Computed values

SrAu$_{3}$Ga$_{4}$ (#123) / r²SCAN / ρ 9.62 g/cc / formation energy with respect to competing phases 2 meV per atom / cohesive energy 3.41 eV/atom / density of states at the Fermi level 0.34 per eV per atom
Mg$_{3}$IrO$_{6}$ (#146) / r²SCAN / ρ 5.74 g/cc / formation energy with respect to competing phases 24 meV per atom / cohesive energy 5.00 eV/atom
Cu2BeSnS4 (I-42m) / r²SCAN / ρ 4.33 g/cc / formation energy with respect to competing phases 26 meV per atom
barium tritelluride (#113) / a photovoltaic cell's simulation (drift-diffusion, with HSE06's gap and AMSET on r2SCAN's bands) / power conversion efficiency under 638 nm laser illumination 35.59 % / J–V curve fill factor at a laser wavelength of 638 nm 80 % / short-circuit current density J$_{sc}$ normalized to laser irradiance at 638 nm 490 mA/W / open-circuit voltage (V$_{OC}$) at a laser wavelength of 638 nm 0.91 V
L12 FePt3 (Pm-3m) / r²SCAN / ρ 18.17 g/cc / formation energy with respect to competing phases -32 meV per atom / cohesive energy 5.73 eV/atom / density of states at the Fermi level 0.73 per eV per atom; vs lab value: density 18.41 g/cm³ (isoferroplatinum, calculated from X-ray cell)
Cu2CoO4 (C2/m) / HSE / calculated bandgap energy 0.00 eV
Mn$_{2}$Ga$_{3}$ (#83), (210) slab / r²SCAN / E$_{surf}$ 1.13 J/m²
Nb4AlC2 (P63/mmc), (10-10) surface / GGA-PBEsol / E$_{surf}$ 2.65 J/m²
AgMg$_{2}$InTe$_{4}$ (#121) / HSE / calculated smallest direct gap 2.06 eV
ZrMn6Ga2Sn4 (P6/mmm) / r2SCAN+DMFT at 600 K with a fixed double counting / DMFT magnetic-ion character of the band-edge states (lesser of the two edge values, 0 if there is no gap or a broad band defines it) 0.00 %
NaSi$_{2}$N$_{3}$ (#36), (110) slab / r2SCAN+rVV10 / E$_{vac}$ − E$_{VBM}$ 4.57 eV
C$_{6}$H$_{6}$O$_{8}$N$_{4}$ (#2) / r2SCAN+rVV10 / net magnetic moment μ 0.00 μB per atom
CuCrRhSe$_{4}$ (#74), (110) slab / r²SCAN / E$_{surf}$ 0.70 J/m²
Fe$_{3}$Al$_{2}$B$_{2}$ (#65), no spin / r²SCAN / V/N 9.5 Å³ per atom
B20 RuGe / G0W0 with the Wannier-Mott model (from r2SCAN) (remark: estimated for the indirect exciton, with the direct one at 0.40 eV, and with the binding by the Wannier-Mott model) / calculated optical bandgap at the G0W0/BSE level 0.28 eV; vs lab value: band gap 0.15 eV (B20 cubic, ceramic, electrical resistivity)
BaNiGe$_{3}$ (#107) / ab initio molecular dynamics (r2SCAN, at a learned potential's melting point) / solid-phase volume V$_{s}$ at the calculated T$_{m}$ (AIMD) 21.23 Å³ per atom